Calculations on B2 CdTm with vdW-DF-cx yield a ΔEf of -0.34 eV atom⁻¹.
With r²SCAN+D4, we obtain for La3Ni (space group Pnma) a ΔEf of -0.16 eV atom⁻¹. In experiments on it, the formation enthalpy is -52.1 kJ/mol.
With HSE06 hybrid DFT, we obtain for ThOSe (space group P4/nmm) a ΔEf of -3.12 eV atom⁻¹.
Calculations on α-GaTe with rVV10 yield a ΔEf of -0.33 eV atom⁻¹. Experimentally, it has a formation enthalpy of -78.8 kJ/mol (298 K, calorimetry).
With vdW-DF2, we obtain for Fe2P-type GePt₂ a ΔEf of -0.20 eV atom⁻¹.
With vdW-DF-cx, we obtain for Ba₂O₈V₂Zn (space group P2₁/c) a ΔEf of -2.71 eV atom⁻¹.
Calculations on alamosite (O₃PbSi) with B3LYP yield a ΔEf of -2.36 eV atom⁻¹. In the lab, O3PbSi (P2/c) shows a formation enthalpy of -273.83 kcal/mol (alamosite).
Calculations on BaFe₂Se₃ (space group Pnma) with r²SCANh yield a ΔEf of -1.19 eV atom⁻¹.
With r2SCAN meta-GGA, we obtain for β-P₄Ru (space group P1̄) a ΔEf of -0.53 eV atom⁻¹.
With BEEF-vdW, we obtain for rutile F₂Mg (space group P4₂/mnm) a ΔEf of -3.68 eV atom⁻¹. In experiments on F2Mg (P42/mnm), the formation enthalpy is -263.8 kcal/mol (298 K).
With r²SCAN+rVV10, corrected for spin-orbit coupling, we obtain for chalcopyrite LiGaTe2 (space group I-42d) a ΔEf of -0.71 eV atom⁻¹.
With MACE-MPA-0 (a learned potential that was trained on PBE), at its own relaxed structure and not DFT's, we obtain for cotunnite-type Cl₂Sn a ΔEf of -1.00 eV atom⁻¹. Measurements on Cl2Sn (Pnma) find a formation enthalpy of -325.1 kJ/mol (298 K).
With r²SCAN+rVV10, we obtain for orthorhombic BCr a ΔEf of -0.44 eV atom⁻¹. When it is measured, the formation enthalpy is -75.31 kJ/mol (298 K).
With vdW-DF3-opt2, we obtain for L21 GaMnRu₂ a ΔEf of -0.22 eV atom⁻¹.
With r2SCAN meta-GGA, we obtain for In₃La (space group Pm3̄m) a ΔEf of -0.59 eV atom⁻¹. In experiments on In3La (Pm-3m), the formation enthalpy is -49.94 kcal/mol (AuCu3 type, 298 K, DTA).
With r²SCANh, we obtain for aragonite (CCaO₃) a ΔEf of -2.45 eV atom⁻¹. Experiment gives CCaO3 (Pnma) a formation enthalpy of -1207.4 kJ/mol (aragonite, 298 K, assessed for consistency with phase equilibria).
Calculations on CePt2 (space group Fd-3m) with LAK yield a ΔEf of -1.14 eV atom⁻¹.
With vdW-DF2, we obtain for AgTi₂ (space group I4/mmm) a ΔEf of -0.04 eV atom⁻¹. Experiment gives AgTi2 (I4/mmm) a formation enthalpy of -6.901 kJ/mol (powder, direct synthesis calorimetry).
Calculations on Ni₃Ta (space group P2₁/m) with rVV10 yield a ΔEf of -0.36 eV atom⁻¹.
With optB88-vdW, we obtain for B₈Na₂O₁₃ (space group P2₁/c) a ΔEf of -2.58 eV atom⁻¹. As measured, it has a formation enthalpy of -1413.2 kcal/mol (298 K).
With HSE06 hybrid DFT, we obtain for phenakite-type BeF₄Li₂ a ΔEf of -3.25 eV atom⁻¹. Measurements on BeF4Li2 (R-3) find a formation enthalpy of -2274 kJ/mol (298 K).
With HSEsol, we obtain for NaCl-type SSr a ΔEf of -2.37 eV atom⁻¹. Measurements on it find a formation enthalpy of -452.6 kJ/mol (298 K).
Calculations on As₂Br₃Cd₄ (space group Pa3̄) with r²SCAN+rVV10 yield a ΔEf of -0.61 eV atom⁻¹.
With PBE+D3, we obtain for As₂BaMn₂ (space group I4/mmm) a ΔEf of -0.67 eV atom⁻¹.
With revPBE, we obtain for YSi2 (space group P6/mmm) a ΔEf of -0.51 eV atom⁻¹.
Calculations on vacancy-ordered double perovskite Br₆Cs₂Te with HSE06 hybrid DFT yield a ΔEf of -1.18 eV atom⁻¹.
With GGA-PBE, we obtain for FeGeH₆O₆ (space group P1) a ΔEf of -1.12 eV atom⁻¹.
With HSE06 hybrid DFT, we obtain for B₃Ca₄LaO₁₀ (space group Cm) a ΔEf of -3.08 eV atom⁻¹.
With BLYP, we obtain for scheelite-type INaO₄ a ΔEf of -0.54 eV atom⁻¹. Experiment gives it a formation enthalpy of -429.3 kJ/mol (298.15 K).
With GGA-PBE, we obtain for B₂₁W₅ (space group P6₃/m) a ΔEf of -0.23 eV atom⁻¹.
Calculations on GaNb₄S₈ (space group F4̄3m) with RPBE yield a ΔEf of -0.95 eV atom⁻¹.
With vdW-DF-cx, we obtain for B₂U (space group P6/mmm) a ΔEf of -0.62 eV atom⁻¹. Experiment gives it a formation enthalpy of -0.5683 eV/atom (298 K).